[rigid-ion Morse (force field)] Ba₂ZrSnO₆ (space group P4/mmm): bulk modulus = 167 GPa
[MACE-MPA-0 (machine-learned potential)] LaYRu₄Sb₄ (space group C2/m): bulk modulus = 112 GPa
[MACE-MPA-0 (machine-learned potential)] TaNi₃GeSi₃ (space group Pm) (remark: doubtful: it relaxed to a cell whose proportions differ from the given one's by over 8%): bulk modulus = 148 GPa
[PET-OMAD-S (machine-learned potential)] TiNb2N3 (space group P-3m1): bulk modulus = 288 GPa
[revTPSS] cubic caesium lead bromide (space group Pm3̄m): bulk modulus = 20 GPa [experimental value: CsPbBr3 (orange 3D perovskite, Pnma): bulk modulus 15 GPa (single crystal, high-pressure single-crystal XRD)]
[DFT (PBE)] SrTiN₂ (space group P4/nmm): bulk modulus = 121 GPa
[PET-OMat-S (machine-learned potential)] TiAgGa2 (space group Fm-3m): bulk modulus = 88 GPa
[SevenNet-0 (machine-learned potential)] CoAu₂Cu (space group C2/m): bulk modulus = 138 GPa
[DFT (PBEsol)] elemental rubidium (space group Fm3̄m): bulk modulus = 3 GPa [experimental value: Rb (bcc (Rb-I), Im-3m): bulk modulus 2.46 GPa (powder, 300 K, x-ray diffraction)]
[SevenNet-0+D3(BJ) (machine-learned potential)] In₃Se₂S (space group Cm): bulk modulus = 35 GPa
[PET-OMAD-S (machine-learned potential)] zinc silicon nitride (space group P6̄m2): bulk modulus = 211 GPa
[DFT (PBE)] vysotskite (palladium monosulfide) (space group P4₂/m): bulk modulus = 113 GPa
[MACE-MPA-0 (machine-learned potential)] Co2Ni3Si10 (space group R-3m): bulk modulus = 179 GPa
[SevenNet-l3i5 (machine-learned potential)] MnFePtNi (space group Pmmm): bulk modulus = 157 GPa
[r2SCAN+rVV10] Sc3AlN4 (space group Pmmm): bulk modulus = 225 GPa
[DFT (PBE)] RuFe (space group Pm3̄m) (remark: doubtful): bulk modulus = 214 GPa
[RPBE] cubic aluminium antimonide: bulk modulus = 48 GPa [experimental value: bulk modulus 59.3 GPa (single crystal, 300 K)]
[DFT (PBE)] K2ClBr (space group P4/mmm): bulk modulus = 17 GPa
[DFT (PBE)] Tl₂LiScF₆ (space group Fm3̄m), external pressure of 6 GPa: bulk modulus = 73 GPa
[DFT-LDA] Cu₂ScGaO₄ (space group P3̄m1): bulk modulus = 167 GPa
[MACE-MPA-0 (machine-learned potential)] Cs₂LiInBr₆ (space group P4/mmm): bulk modulus = 14 GPa
[PET-OMat-S (machine-learned potential)] CsRbH₂ (space group P4/mmm): bulk modulus = 12 GPa
[DFT (PBE)] KRbCu₂O₃ (space group R3̄m): bulk modulus = 21 GPa
[MACE-MPA-0 (machine-learned potential)] Li₅AgO₂S (space group P4/mmm): bulk modulus = 56 GPa
[DFT (PBE)] silver fluoborate (space group Cmcm): bulk modulus = 25 GPa
[PET-OMAD-S (machine-learned potential)] W₂TeO₉ (space group Cmmm): bulk modulus = 158 GPa
[MACE-MPA-0 (machine-learned potential)] CdMnTe₂ (space group R3̄m): bulk modulus = 47 GPa [experimental value: Cd0.5Mn0.5Te (alloy, zincblende, F-43m): bulk modulus 40 GPa (ultrasonic)]
[PET-OMat-S (machine-learned potential)] Mg₂CdZnS₄ (space group Pm): bulk modulus = 57 GPa
[EAM (force field)] FeAg (space group P4/mmm), on the lattice of FePt: bulk modulus = 200 GPa
[SevenNet-0 (machine-learned potential)] SnGeSi₂O₈ (space group C2/m): bulk modulus = 240 GPa
[optB88-vdW] Ga2PSb (space group P-4m2), on the lattice of Ga2AsSb: bulk modulus = 41 GPa
[DFT (PBEsol)] SiGe (space group R-3m): bulk modulus = 81 GPa